{"formula": "orthorhombic nickel molybdate (NiMoO4)", "sg": "Cmcm", "case": "(1 1 0) face, 9.4-Å-thick slab", "xc": "r2SCAN", "magnetic moment [μB per atom]": 0.33}
{"formula": "CrPd4", "case": "thin film exposing the (001) face, thickness ≈ 8 Å, Ta substituted for the outermost Cr", "xc": "PBEsol", "magnetic moment [μB per atom]": 0.37}
{"formula": "Hf4Fe", "case": "thin film exposing the (100) face, ~12 Å thick", "xc": "PBEsol", "magnetic moment [μB per atom]": 0.00}
{"formula": "Co5CuAl6", "sg": "Cmmm", "case": "(010) surface, 6.1 Å film", "xc": "PBEsol", "magnetic moment [μB per atom]": 0.00}
{"formula": "monoclinic Ti3WO8", "sg": "P2", "xc": "vdW-DF-cx", "magnetic moment [μB per atom]": 0.11}
{"formula": "tetragonal Mn2Hg5", "sg": "P4/mbm", "case": "(1 0 0) face, 4.9-Å-thick slab", "xc": "PBEsol", "magnetic moment [μB per atom]": 1.19}
{"formula": "YFe4Ge2", "case": "thin film exposing the (100) face, thickness ≈ 7 Å, Si substituted for the outermost Ge", "xc": "PBEsol", "magnetic moment [μB per atom]": 0.68}
{"formula": "orthorhombic CrAl", "sg": "Imma", "case": "(1 1 0) face, 8.6-Å-thick slab", "xc": "r2SCAN", "remark": "doubtful", "magnetic moment [μB per atom]": 0.35}
{"formula": "tetragonal Ba2TmCu3O6", "sg": "P4/mmm", "xc": "r2SCAN", "magnetic moment [μB per atom]": 0.19}
{"formula": "orthorhombic Hf6Fe2CoN6", "sg": "Fmmm", "xc": "PBEsol", "magnetic moment [μB per atom]": 0.11}
{"formula": "monoclinic NbFeS5", "sg": "P21/m", "case": "two-dimensional (2D) nanosheet, 2-layer", "xc": "HSEsol", "remark": "doubtful: the cells may be in different spin or electronic states, so their differences needn't come from the stated change", "magnetic moment [μB per atom]": 0.23}
{"formula": "Ti4Cu3Ag3", "sg": "Amm2", "xc": "HSE06", "remark": "not the ground state", "magnetic moment [μB per atom]": 0.39}
{"formula": "tetragonal Ru2Ge3", "sg": "I4/mmm", "xc": "r2SCAN", "magnetic moment [μB per atom]": 0.26}
{"formula": "tetragonal Mg4MnPd5", "sg": "P4/mmm", "xc": "PBEsol", "remark": "not the ground state", "magnetic moment [μB per atom]": 0.43}
{"formula": "tetragonal Rb2MoCl4Br2", "sg": "I4/mmm", "xc": "LDA", "magnetic moment [μB per atom]": 0.22}
{"formula": "monoclinic MoTlOI4", "sg": "C2", "case": "two-dimensional (2D) nanosheet, 1 ML", "xc": "HSE06", "remark": "not the ground state", "magnetic moment [μB per atom]": 0.14}
{"formula": "rhombohedral CoCu5Al", "sg": "R3m", "case": "(11-20) face, 6.4-Å-thick slab", "xc": "r2SCAN+rVV10", "magnetic moment [μB per atom]": 0.27}
{"formula": "orthorhombic Ca3FeN3", "sg": "Cmcm", "case": "(0 1 0) face, 9.9-Å-thick slab", "xc": "HSE06", "magnetic moment [μB per atom]": 0.43}
{"formula": "L10 FeNi", "sg": "P4/mmm", "case": "(110) surface, 5.2 Å film", "xc": "PBEsol", "magnetic moment [μB per atom]": 1.73}
{"formula": "inverse Heusler Fe2CoSi", "case": "(1 1 0) face, 3.9-Å-thick slab", "xc": "PBEsol+SOC", "magnetic moment [μB per atom]": 1.47}
{"formula": "VPd3", "case": "(111) film, about 11 Å thick, with Ni for the outermost Pd", "xc": "r2SCAN", "remark": "doubtful: the cell isn't fully relaxed", "magnetic moment [μB per atom]": 0.25}
{"formula": "SrCoGe2O6", "sg": "C2/c", "case": "(001) surface, 10.5 Å film", "xc": "r2SCAN", "magnetic moment [μB per atom]": 0.30}
{"formula": "orthorhombic Hf3TiMn3Ir", "sg": "Pmmm", "xc": "r2SCAN", "remark": "doubtful", "magnetic moment [μB per atom]": 0.21}
{"formula": "FeF2", "sg": "Pbcn", "case": "(010) surface, 11.5 Å film", "xc": "r2SCAN", "remark": "not the ground state", "magnetic moment [μB per atom]": 1.33}
{"formula": "tetragonal MnGaGe", "sg": "I4/mmm", "xc": "HSE06", "magnetic moment [μB per atom]": 1.19, "measured": "MnGaGe (P4/nmm): saturation moment per atom 0.5533 μB (4.2 K, saturation magnetization)"}
{"formula": "copper molybdate-III", "case": "(1 0 0) face, 9.3-Å-thick slab", "xc": "r2SCAN", "remark": "not the ground state", "magnetic moment [μB per atom]": 0.17}
{"formula": "orthorhombic FeCo3Pd3", "sg": "Imm2", "xc": "HSE06", "magnetic moment [μB per atom]": 1.46}
{"formula": "hexagonal KCoCl3", "sg": "P63/mmc", "case": "(10-10) face, 5.9-Å-thick slab", "xc": "r2SCAN", "magnetic moment [μB per atom]": 0.60}
{"formula": "tetragonal NbV4Mn5", "sg": "P4/mmm", "case": "(1 1 0) face, 4.1-Å-thick slab", "xc": "r2SCAN", "remark": "doubtful", "magnetic moment [μB per atom]": 0.47}
{"formula": "rhombohedral MoCu5", "sg": "R32", "xc": "PBEsol", "magnetic moment [μB per atom]": 0.17}
{"formula": "MnCo2Sn", "sg": "Fm-3m", "xc": "r2SCAN-L", "magnetic moment [μB per atom]": 1.26, "measured": "saturation moment per atom 1.27 μB (saturation magnetisation)"}
{"formula": "cubic VCrFe2", "sg": "F-43m", "case": "(1 1 0) face, 8.0-Å-thick slab", "xc": "SOGGA", "magnetic moment [μB per atom]": 0.76}